First-principles data

In4ScAlN6 (space group P3m1), at 15 GPa by PET-OMat-S (machine-learned potential) (remark: without LO-TO splitting) → highest zone-center phonon frequency 796 cm-1
Ge1 Pt4 Si1 (space group P-6m2, No. 187) by MACE-MPA-0 (machine-learned potential) (remark: without LO-TO splitting) → highest zone-center phonon frequency 252 cm-1
potassium hexafluoroarsenate(V) (space group R-3, No. 148) by GGA-PBE (remark: without LO-TO splitting) → highest zone-center phonon frequency 644 cm-1
vanadium(III) nitride (space group P63/mmc, No. 194), biaxially strained by +1% in the (0001) plane, cell otherwise fixed by GFN1-xTB (tight binding) (remark: without LO-TO splitting) → highest zone-center phonon frequency 446 cm-1
TiNbCo6 (space group P4/mmm) by SevenNet-l3i5 (machine-learned potential) (remark: without LO-TO splitting) → highest zone-center phonon frequency 249 cm-1
rhombohedral Ni3Se2 (space group R32), -1.5% biaxial strain in the (0001) plane by CHGNet 0.3.0 (machine-learned potential) (remark: without LO-TO splitting) → highest zone-center phonon frequency 214 cm-1
Au1 Co1 Fe1 Pd1 (space group Pmmm, No. 47) by EAM (force field) (remark: without LO-TO splitting) → highest zone-center phonon frequency 229 cm-1
rutile TiO2 (space group P42/mnm), +1.5% biaxial strain in the (001) plane, other dimensions held by GGA-PBEsol (remark: without LO-TO splitting) → highest zone-center phonon frequency 761 cm-1; vs experiment: unstrained TiO2 (rutile, P42/mnm): highest zone-centre phonon 826 cm⁻¹ (Raman)
Hg4 S1 Se1 Te2 (space group Pmm2, No. 25) by MACE-MPA-0 (machine-learned potential) (remark: without LO-TO splitting) → highest zone-center phonon frequency 215 cm-1
Bi1 Nb6 Sb1 (space group Pm-3, No. 200) by PET-MAD-S 1.6 (machine-learned potential) (remark: without LO-TO splitting) → highest zone-center phonon frequency 224 cm-1
Y3TiN4 (space group Pm-3m) by SevenNet-l3i5 (machine-learned potential) (remark: without LO-TO splitting) → highest zone-center phonon frequency 465 cm-1
NaScZr2O6 (space group Amm2) by GGA-PBE (remark: without LO-TO splitting) → highest zone-center phonon frequency 777 cm-1
Fe7 Mn1 (space group P-6m2, No. 187) by MEAM (force field) (remark: without LO-TO splitting) → highest zone-center phonon frequency 256 cm-1
BaSnO2 (space group P4mm) by rev-vdW-DF2 (remark: without LO-TO splitting) → highest zone-center phonon frequency 323 cm-1
sulvanite Cu3NbS4 (space group P-43m) by AM05+U (remark: without LO-TO splitting) → highest zone-center phonon frequency 440 cm-1; vs experiment: highest zone-centre phonon 440 cm⁻¹ (infrared reflectivity)
1T-hafnium(IV) sulfide, -3% equibiaxial strain in (0001) by PBE+D3(BJ) (remark: without LO-TO splitting) → highest zone-center phonon frequency 350 cm-1; vs experiment: unstrained HfS2 (P-3m1): highest zone-centre phonon 336 cm⁻¹ (single crystal, Raman scattering)
boron nitride, 2D sheet by PBEsol+D3(BJ) (remark: without LO-TO splitting) → highest zone-center phonon frequency 1406 cm-1
tetragonal perovskite barium metatitanate by GGA-PBEsol (remark: doubtful; without LO-TO splitting) → highest zone-center phonon frequency 523 cm-1; vs experiment: highest zone-centre phonon 519 cm⁻¹ (polycrystal, Raman)
chalcopyrite CGSe, under uniaxial strain of +1% in the [001] direction by PBEsol+D3(BJ) (remark: without LO-TO splitting) → highest zone-center phonon frequency 257 cm-1; vs experiment: unstrained CuGaSe2 (chalcopyrite, I-42d): highest zone-centre phonon 273 cm⁻¹ (single crystal, E mode, Raman)
Cd1 In1 Li2 (space group Fm-3m, No. 225) by GGA-PBEsol (remark: without LO-TO splitting) → highest zone-center phonon frequency 326 cm-1
rock-salt vanadium(IV) carbide by MACE-MPA-0 (machine-learned potential) (remark: without LO-TO splitting) → highest zone-center phonon frequency 468 cm-1
wurtzite mercury(II) telluride, -1.2% equibiaxial strain in (11-20) by GGA-PBE (remark: without LO-TO splitting) → highest zone-center phonon frequency 128 cm-1; vs experiment: HgTe (zinc blende, F-43m): highest zone-centre phonon 116 cm⁻¹ (film, 1.5 K, resonant Raman scattering)
GdN (space group Fm-3m), +0.5% biaxial strain in the (110) plane by PET-OMat-S (machine-learned potential) (remark: without LO-TO splitting) → highest zone-center phonon frequency 76 cm-1
Au1 In1 Li4 Pb2 (space group R-3m, No. 166) by PET-OMat-S (machine-learned potential) (remark: without LO-TO splitting) → highest zone-center phonon frequency 313 cm-1